DFT results

wurtzstannite HgCu2GeS4 by DFT-r2SCAN -> band gap pressure coefficient 44.8 meV/GPa, theoretical band gap volume deformation potential -3.37 eV, theoretical derivative of the smallest direct gap with respect to ln V -3.37 eV, bulk modulus of elasticity 75.4 GPa
W2VYO8 [P2/c] by r²SCAN+U -> band gap pressure coefficient -4.9 meV/GPa, theoretical band gap volume deformation potential 0.85 eV, theoretical derivative of the smallest direct gap with respect to ln V -0.75 eV, volume dependence of the magnetic moment, ∂ln m/∂ln V 0.22, bulk modulus of elasticity 174 GPa
alpha-PbO2-type MgH2 by DFT-r2SCAN -> band gap pressure coefficient 22.1 meV/GPa, theoretical band gap volume deformation potential -1.13 eV, theoretical derivative of the smallest direct gap with respect to ln V -0.17 eV, bulk modulus of elasticity 50.9 GPa [expt.: bulk modulus = 44 GPa (295 K)]
syngenite K2Ca(SO4)2·H2O by DFT-r2SCAN -> band gap pressure coefficient 147 meV/GPa, theoretical band gap volume deformation potential -5.58 eV, theoretical derivative of the smallest direct gap with respect to ln V -5.58 eV, bulk modulus of elasticity 38.0 GPa
InBa2AsS5 [Cmc2_1] by r²SCAN+rVV10 -> band gap pressure coefficient 8.6 meV/GPa, theoretical band gap volume deformation potential -0.42 eV, theoretical derivative of the smallest direct gap with respect to ln V -0.73 eV, bulk modulus of elasticity 49.1 GPa
AlSr3P3 [Pnma] by r²SCAN+rVV10 -> band gap pressure coefficient -42.3 meV/GPa, theoretical band gap volume deformation potential 1.99 eV, theoretical derivative of the smallest direct gap with respect to ln V 1.99 eV, bulk modulus of elasticity 47.2 GPa
ZnMgTeSe [R3m] by r²SCAN+rVV10 -> band gap pressure coefficient 85.1 meV/GPa, theoretical band gap volume deformation potential -4.31 eV, theoretical derivative of the smallest direct gap with respect to ln V -4.31 eV, bulk modulus of elasticity 50.6 GPa
IrSrSbO6 [P-31c] by DFT-r2SCAN -> band gap pressure coefficient -1.8 meV/GPa, theoretical band gap volume deformation potential 0.16 eV, theoretical derivative of the smallest direct gap with respect to ln V 0.07 eV, volume dependence of the magnetic moment, ∂ln m/∂ln V 0.09, bulk modulus of elasticity 90.6 GPa
GaCs2H3P4O14 [P2_1/c] by DFT-r2SCAN -> band gap pressure coefficient 155 meV/GPa, theoretical band gap volume deformation potential -4.48 eV, theoretical derivative of the smallest direct gap with respect to ln V -4.48 eV, bulk modulus of elasticity 28.9 GPa
C12H16NiO2S8 [P-1] by r²SCAN+rVV10 -> band gap pressure coefficient -65.5 meV/GPa, theoretical band gap volume deformation potential 0.76 eV, theoretical derivative of the smallest direct gap with respect to ln V 0.76 eV, bulk modulus of elasticity 11.6 GPa
YbKO2 [P6_3/mmc] by DFT-r2SCAN -> band gap pressure coefficient 2.0 meV/GPa, theoretical band gap volume deformation potential -0.18 eV, theoretical derivative of the smallest direct gap with respect to ln V -0.78 eV, volume dependence of the magnetic moment, ∂ln m/∂ln V 0.02, bulk modulus of elasticity 90.5 GPa
CdAl4O7 [C2/c] by DFT-r2SCAN -> band gap pressure coefficient 52.6 meV/GPa, theoretical band gap volume deformation potential -7.33 eV, theoretical derivative of the smallest direct gap with respect to ln V -7.33 eV, bulk modulus of elasticity 140 GPa
C9H11ClN4 [P-1] by r²SCAN+rVV10 -> band gap pressure coefficient -99.0 meV/GPa, theoretical band gap volume deformation potential 1.05 eV, theoretical derivative of the smallest direct gap with respect to ln V 0.97 eV, bulk modulus of elasticity 10.6 GPa
SnO [Cmce] by r²SCAN+rVV10 -> band gap pressure coefficient -145 meV/GPa, theoretical band gap volume deformation potential 3.80 eV, theoretical derivative of the smallest direct gap with respect to ln V 2.24 eV, bulk modulus of elasticity 26.2 GPa [expt.: SnO (P4/nmm): bulk modulus = 35 GPa (powder, energy-dispersive X-ray diffraction under pressure)]
AgNbO3 [Cmcm] by DFT-r2SCAN -> band gap pressure coefficient -21.7 meV/GPa, theoretical band gap volume deformation potential 3.85 eV, theoretical derivative of the smallest direct gap with respect to ln V 3.85 eV, bulk modulus of elasticity 178 GPa
Al2Zn3SeS5 [R3] by DFT-r2SCAN -> band gap pressure coefficient 93.0 meV/GPa, theoretical band gap volume deformation potential -4.94 eV, theoretical derivative of the smallest direct gap with respect to ln V -4.93 eV, bulk modulus of elasticity 53.1 GPa